{"compound": "WC-type zirconium monosulfide", "system": "ε_biax = +2% in the (10-10) plane", "experimental value": "unstrained ZrS (P4/nmm): volume = 19.88 Å³/atom (diffraction)", "method": "r2SCAN+SOC", "mean atomic volume [Å³/atom]": 18.3}
{"compound": "Heusler CrFe2Ga", "space_group": "Fm-3m", "experimental value": "volume = 12.35 Å³/atom (diffraction)", "method": "AM05", "mean atomic volume [Å³/atom]": 11.0}
{"compound": "LiRhF4", "space_group": "Cmmm", "method": "r2SCAN+D3(BJ)", "mean atomic volume [Å³/atom]": 11.0}
{"compound": "Ga2AlAs3", "space_group": "P-3m1", "method": "DFT-PBEsol", "mean atomic volume [Å³/atom]": 18.5}
{"compound": "Y6AsPS4", "space_group": "C2/m", "method": "optPBE-vdW", "mean atomic volume [Å³/atom]": 22.2}
{"compound": "MgBeZn2S4", "space_group": "P3m1", "method": "PET-OMat-S (machine-learned potential)", "mean atomic volume [Å³/atom]": 19.5}
{"compound": "CaNbB4", "space_group": "P6/mmm", "method": "PET-MAD-S 1.6 (machine-learned potential)", "mean atomic volume [Å³/atom]": 10.4}
{"compound": "Cu2Al2SeS3", "space_group": "C2", "system": "uniaxially strained by +1% along [010]", "method": "PET-OMAD-S (machine-learned potential)", "mean atomic volume [Å³/atom]": 18.8}
{"compound": "NaSr2InI2Br4", "space_group": "P1", "method": "DFT-r2SCAN", "mean atomic volume [Å³/atom]": 39.5}
{"compound": "Ti3Co2In3", "space_group": "P-62m", "method": "DFT-PBEsol", "mean atomic volume [Å³/atom]": 16.1}
{"compound": "RuO2 (ruthenium oxide)", "space_group": "P4_2/mnm", "experimental value": "volume = 10.46 Å³/atom (diffraction)", "method": "SCAN+rVV10", "mean atomic volume [Å³/atom]": 10.3}
{"compound": "Al3P2As", "space_group": "P3m1", "method": "DFT-r2SCAN", "mean atomic volume [Å³/atom]": 21.2}
{"compound": "VHf2NbC4", "space_group": "Cmmm", "method": "PET-MAD-S 1.6 (machine-learned potential)", "mean atomic volume [Å³/atom]": 11.3}
{"compound": "ScMoN3", "space_group": "Ama2", "method": "PET-OMat-S (machine-learned potential)", "mean atomic volume [Å³/atom]": 13.3}
{"compound": "Mg3Hf2TiZr3Pd3", "space_group": "Cmm2", "method": "r2SCAN+SOC", "mean atomic volume [Å³/atom]": 19.5}
{"compound": "NaLi2I3Br6", "space_group": "C2/m", "method": "DFT-PBEsol", "mean atomic volume [Å³/atom]": 32.2}
{"compound": "Nb2W3", "space_group": "R-3m", "method": "PET-OMAD-S (machine-learned potential)", "mean atomic volume [Å³/atom]": 16.3}
{"compound": "MgCd3S3Se", "space_group": "P3m1", "system": "at a pressure of 3 GPa", "method": "DFT-r2SCAN", "mean atomic volume [Å³/atom]": 24.4}
{"compound": "PbCdZn6Se8", "space_group": "P-42m", "method": "DFT-HSE06", "mean atomic volume [Å³/atom]": 25.7}
{"compound": "LuScIn4S8", "space_group": "C2/m", "system": "ε_biax = -2% in the (010) plane", "method": "HISS", "mean atomic volume [Å³/atom]": 23.2}
{"compound": "Ga3AlN4", "space_group": "P3m1", "system": "ε_biax = +1.2% in the (0001) plane", "method": "vdW-DF3-opt2", "mean atomic volume [Å³/atom]": 11.5}
{"compound": "Sr2CdB2O6", "space_group": "C2/m", "method": "DFT-r2SCAN", "mean atomic volume [Å³/atom]": 12.4}
{"compound": "Mg3ZnO4", "space_group": "Pmmm", "system": "at 8 GPa", "method": "PET-MAD-S 1.6 (machine-learned potential)", "mean atomic volume [Å³/atom]": 9.0}
{"compound": "AgCu2AsS4", "space_group": "I-42m", "method": "DFT-r2SCAN", "mean atomic volume [Å³/atom]": 19.4}
{"compound": "Al2NP", "space_group": "R3m", "system": "ε_biax = -4.5% in the (0001) plane", "method": "PET-OMat-S (machine-learned potential)", "mean atomic volume [Å³/atom]": 14.2}
{"compound": "Rb2AuF", "space_group": "R-3m", "method": "SevenNet-l3i5 (machine-learned potential)", "mean atomic volume [Å³/atom]": 33.8}
{"compound": "delafossite silver aluminium oxide", "space_group": "R-3m", "system": "ε_biax = +1% in the (0001) plane", "experimental value": "unstrained AgAlO2 (P63/mmc): volume = 11.09 Å³/atom (diffraction)", "method": "DFT-PBEsol", "mean atomic volume [Å³/atom]": 11.1}
{"compound": "CrMo2Ru6Si3", "space_group": "Immm", "method": "DFT-PBEsol", "mean atomic volume [Å³/atom]": 13.2}
{"compound": "NbRhGe", "space_group": "F-43m", "system": "uniaxially strained by +1% along [110]", "method": "DFT-PBEsol", "mean atomic volume [Å³/atom]": 17.2}
{"compound": "BSi2P", "space_group": "I-42d", "system": "at a pressure of 4 GPa", "method": "vdW-DF3-opt1", "mean atomic volume [Å³/atom]": 14.8}
{"compound": "Rb2CsIrCl6", "space_group": "I4/m", "method": "SCAN0", "mean atomic volume [Å³/atom]": 32.0}
{"compound": "Pd2Si3", "space_group": "P63/mmc", "system": "+1.2% uniaxial strain along [0001]", "method": "DFT-PBEsol", "mean atomic volume [Å³/atom]": 15.6}